First-principles data

compound, space group, system, method, atomic volume [Å³/atom], lab value
LuFe4Si2, Pnnm, NM calculation, DFT-r2SCAN, 12.6, -
ZrMo2O7, Cmmm, -, r2SCAN+rVV10, 12.9, -
Sr2ZnGeS5, P21/c, -, DFT-r2SCAN, 24.5, -
Cs4MnFe3O8, P42/m, -, DFT-HSE06, 18.6, -
Ti5W3In2, Pmmm, -, DFT-r2SCAN, 17.2, -
Bi2GeSe5, P21/c, -, r2SCAN+rVV10, 30.0, -
Y2IrO5, P212121, -, DFT-r2SCAN, 12.5, -
NiVTe2, Pmna, -, DFT (LDA), 20.0, -
SrPtSe2, Immm, -, DFT-r2SCAN, 24.0, -
Cd2Zn5Fe2S10, Pma2, -, r2SCAN+rVV10, 20.9, -
Ca3Co2O5, Pmn21, -, r2SCAN+U, 13.0, -
PtSiO4, I41md, -, DFT-HSE06, 9.3, -
Cu2O(SeO4), P41212, -, r2SCAN+U+rVV10, 11.5, -
CsRb2AgO(NO3)F, P321, NM calculation, DFT-r2SCAN, 20.7, -
RePdP2, Pnnm, -, r2SCAN+rVV10, 15.5, -
MnV2S4, C2/m, -, r2SCAN+rVV10, 17.1, -
RuB3, P-6m2, -, DFT-r2SCAN, 8.2, -
TiSn3O5, P21/m, -, r2SCAN+rVV10, 15.5, -
Bi2FePdO6, Pm, -, r2SCAN+U+rVV10, 13.2, -
TcMn2B, Pnma, -, DFT-r2SCAN, 11.1, -
Fe6H, P4/nmm, -, DFT-r2SCAN, 10.4, -
In2W2O5, P21/c, -, DFT-r2SCAN, 14.8, -
SrCuO, P-6m2, -, DFT-r2SCAN, 19.1, -
antifluorite dilithium selenide, -, -, DFT-r2SCAN, 17.9, volume = 18.05 Å³/atom (diffraction)